Calculated properties

r2SCAN run on tricesium hexafluoroscandate (Cs3ScF6) in Fm-3m (remark: doubtful: two programs disagree under PBEsol) finished: median energy of the optical transitions = 13.81 eV
PET-OMat-S (machine-learned potential) run on Fe2In in P-3m1 finished: bulk modulus = 118 GPa
PBEsol run on Sb2S2Se in Immm finished: energy of formation = -0.21 eV/atom
r2SCAN+D4 run on C14H10B2Cl4O4 in P-1 finished: energy of formation = -0.52 eV/atom
rVV10 run on C14H12Cl6Si2 in P-1, at 1.5 GPa finished: volume = 11.9 Å³/atom; vs experimental value: C14H12Cl6Si2 (P-1) at ambient pressure: volume 13.78 Å³/atom (293 K, diffraction)
SevenNet-l3i5+D3(BJ) (machine-learned potential) run on InAl5SbAs5 in Pmm2 finished: shear modulus (Hill average) = 25.98 GPa, Young's modulus (Hill average) = 68.84 GPa, Poisson's ratio (Hill average) = 0.325, Vickers hardness (empirical estimate) = 3.923 GPa, longitudinal speed of sound in a polycrystal = 4.899 km/s, transverse speed of sound in a polycrystal = 2.495 km/s
AM05 run on NbMo in Pm-3m, -3% uniaxial strain along [110] finished: density of states within about 0.2 eV of the Fermi level = 0.568 states/eV per atom, mean Fermi velocity = 8.499 10⁵ m/s, energy relative to the unstrained cell = 11.01 meV/atom, uniaxial stress, positive in tension = -6.780 GPa
r2SCAN run on BaAu4Sb2 in R-3m, on the lattice of SrAu4Sb2 finished: density of states within about 0.2 eV of the Fermi level = 0.222 states/eV per atom
PET-OMat-S (machine-learned potential) run on AlBiTe in Pnma (remark: doubtful: it relaxed to a cell whose proportions differ from the given one's by over 8%) finished: lowest optical phonon at the zone centre (negative if imaginary) = 23.85 cm⁻¹
LDA run on hexagonal cadmium(II) sulfide finished: volume = 24.1 Å³/atom; vs experimental value: volume 25.12 Å³/atom (diffraction)
HSE06 run on Ag2CuF4 in Cmce, (001) in-plane biaxial strain of +1% finished: largest spin moment on one atom = 0.768 μB
r2SCAN run on Ta3Cr4 in I4/mmm, same cell size and shape as Ta3Nb4 (remark: doubtful) finished: shear modulus (Hill average) = 30.06 GPa, Young's modulus (Hill average) = 55.09 GPa, elastic constant C11 = 104.7 GPa, elastic constant C12 = 8.49 GPa, elastic constant C13 = -7.83 GPa, elastic constant C33 = 13.61 GPa
HSE06 run on BaPbO2 in P4/mmm finished: elastic Debye temperature = 277.1 K
WC run on SrCaMgH6 in P3m1 finished: mean electron mass = 0.44 m_e
r2SCAN run on ZrMnIrGe in F-43m finished: bulk modulus = 211 GPa
PBEsol run on ZrVCu2Ge4 in P4mm finished: bulk modulus = 138 GPa
HSE06 run on Ba3Ag2Bi4 in C2/m, same cell size and shape as Ba3Ag2Sb4 (remark: doubtful: a control may not isolate what it is meant to, or may not be quite as described) finished: density of states within about 0.2 eV of the Fermi level = 0.132 states/eV per atom
r2SCAN run on In3S4 in Fd-3m, (001) in-plane biaxial strain of -2% finished: density = 4.703 g/cm³, mean distance to the nearest neighbour = 2.576 Å, shortest distance from S to its first shell of neighbours = 2.546 Å, longest distance from S to its first shell of neighbours = 2.699 Å, strain normal to the (001) plane = 2.969 %
TPSS run on LaYSn2Sb2O12 in P31m finished: volume = 14.2 Å³/atom
LDA run on MgK2SnS4 in P-42m finished: calculated band gap = 1.15 eV
r2SCAN run on Ba2MnZnO2SeS in P3m1, same cell size and shape as Sr2MnZnO2SeS finished: net moment = 0.62 μB/atom
PBEsol run on WRu3IrSi5 in P4mm finished: volume = 12.8 Å³/atom
LDA run on GeSi7 in R-3m, (0001) in-plane biaxial strain of +2.4% finished: density of states within about 0.2 eV of the Fermi level = 0.457 states/eV per atom, energy relative to the unstrained cell = 12.42 meV/atom, mean in-plane stress, positive in tension = 3.635 GPa
BLYP run on FePtBi6 in C2/m finished: calculated band gap = 0.00 eV